Calculations on magnesium cadmium oxide (Mg7CdO8) (Pmmm) with PBEsol yield a frequency of the lowest Γ-point optical mode (negative values denote imaginary frequencies) of 121.0 cm-1, an average lattice thermal conductivity at 300 K of 11.45 W m⁻¹ K⁻¹ and an isotopically pure lattice thermal conductivity κ_pure at 300 K, averaged over x, y and z of 11.79 W m⁻¹ K⁻¹.
Calculations on RuIn3 intermetallic (P4_2/mnm) (+2.4% [110] uniaxial strain) with r²SCAN yield a length of lattice vector a of 7.099 Å, a lattice constant c of 7.210 Å, a mass per unit volume of 8.147 g/cm^3, a mean nearest-neighbour distance of 2.680 Å, a shortest In nearest-neighbour distance of 2.655 Å and a largest In–ligand distance in the first coordination shell of 2.788 Å. In the lab, unstrained RuIn3 (P42/mnm) shows a = 6.995, c = 7.236 Å (powder X-ray diffraction).